First-principles data

Measurements on Bi2O3 (β, tetragonal, P-421c) find a band gap of 2.58 eV. According to evGW0@PBEsol, alpha-Bi2O3 (P21/c) has a calculated Eg (direct) of 3.546 eV. At the SOGGA level, ordered W0.25Mo0.75Te2 (No. 44) (ε_biax = +3% in the (010) plane) shows a calculated Eg (direct) of 0.744 eV. According to HSE06+D3(BJ), TeAsI (No. 156) has a calculated Eg (direct) of 1.550 eV. According to PBEsol+D3, ordered MgS0.5Se0.5 (No. 115) (+1.5% biaxial strain parallel to (100), zero out-of-plane strain) has a calculated Eg (direct) of 2.393 eV. According to PBE0+SOC, NaIn2I3 (No. 71) (ε_biax = -1.5% in the (010) plane) has a calculated Eg (direct) of 2.929 eV. According to GW (G0W0@r²SCAN), two-layer pseudowollastonite (CaSiO3) (C2/c) (-1% biaxial strain in the (001) plane) has a calculated Eg (direct) of 7.479 eV. According to r2SCAN meta-GGA, GeSi4C5 (I-4) (on the lattice of SnSi4C5) has a calculated Eg (direct) of 2.446 eV. According to HSE06 hybrid DFT, MgS (No. 136) (ε_biax = -1% in the (110) plane) has a calculated Eg (direct) of 4.516 eV. Experimentally, In5P3As2 (alloy, F-43m) has a band gap of 0.93 eV (film, 4 K, photoluminescence). At the HSE06 hybrid DFT level, In5P3As2 (C2) shows a calculated Eg (direct) of 0.965 eV. At the HSE06 hybrid DFT level, ordered Cd0.4Zn0.6S0.6Se0.4 (No. 44) shows a calculated Eg (direct) of 2.183 eV. At the M06 level, Be4SeTe3 (P-4m2) (at 2 GPa) shows a calculated Eg (direct) of 3.449 eV. According to HSE12s+SOC, AuAgO2 (No. 53) has a calculated Eg (direct) of 2.413 eV. According to HSE06 hybrid DFT, Li4AgCl5 (No. 160) has a calculated Eg (direct) of 4.212 eV. At the HISS+SOC level, Cu4TiTe4 (No. 121) (under uniaxial strain of +1.5% in the [110] direction) shows a calculated Eg (direct) of 1.885 eV. According to DD-PBE0, Sn2F3Br (No. 63) has a calculated Eg (direct) of 4.356 eV. At the DD-r²SCANH level, SrSbS2Cl (No. 12) shows a calculated Eg (direct) of 2.774 eV. According to B3PW91, LaYO3 (No. 148) has a calculated Eg (direct) of 6.232 eV. At the MGGAC level, KNO2 (Cm) shows a calculated Eg (direct) of 3.240 eV. At the HISS level, ordered K0.5Na0.5BaBr3 (No. 146) (ε_biax = +0.75% in the (0001) plane) shows a calculated Eg (direct) of 6.138 eV. At the MS0 level, ordered In0.5Al0.5Sb (No. 115) (ε_biax = -1.6% in the (001) plane) shows a calculated Eg (direct) of 0.823 eV. At the HSE06 hybrid DFT level, ordered AuAlS0.5Se1.5 (No. 5) shows a calculated Eg (direct) of 3.026 eV. At the HISS level, HfPt2Se5Te (No. 156) (-2.4% biaxial strain parallel to (0001), zero out-of-plane strain) shows a calculated Eg (direct) of 1.496 eV. According to BLYP, Sr2SnO3F2 (No. 129) has a calculated Eg (direct) of 2.628 eV. Experimentally, TaIrSn (F-43m) has a smallest direct gap of 2.4 eV (powder, diffuse reflectance). At the DD-RSH-CAM level, TaIrSn (F-43m) shows a calculated Eg (direct) of 1.962 eV. At the PBE0 level, ordered Sn0.125Si0.875 (No. 115) shows a calculated Eg (direct) of 1.659 eV. At the AM05 level, AlNbO4 (No. 65) shows a calculated Eg (direct) of 1.415 eV. At the HSE06 hybrid DFT level, Ti2CN4 (P-3m1) (on the lattice of Hf2CN4) shows a calculated Eg (direct) of 2.336 eV. At the TASK level, SrLaPSe (No. 160) shows a calculated Eg (direct) of 2.251 eV. According to DFT-LDA, BaPdO3 (No. 194) has a calculated Eg (direct) of 1.591 eV. Experimentally, Mg0.5Zn0.5O (alloy, P63mc) has a band gap of 4.5 eV (film). At the HSE06 hybrid DFT level, ordered Mg0.5Zn0.5O (No. 59) (+1.5% biaxial strain parallel to (100), zero out-of-plane strain) shows a calculated Eg (direct) of 4.456 eV. At the HSE06 hybrid DFT level, BeCdSSe (No. 26) shows a calculated Eg (direct) of 2.993 eV. According to DD-r²SCANH, ordered Sc0.5Al0.5N (No. 123) (ε_biax = -2.4% in the (001) plane) has a calculated Eg (direct) of 1.548 eV.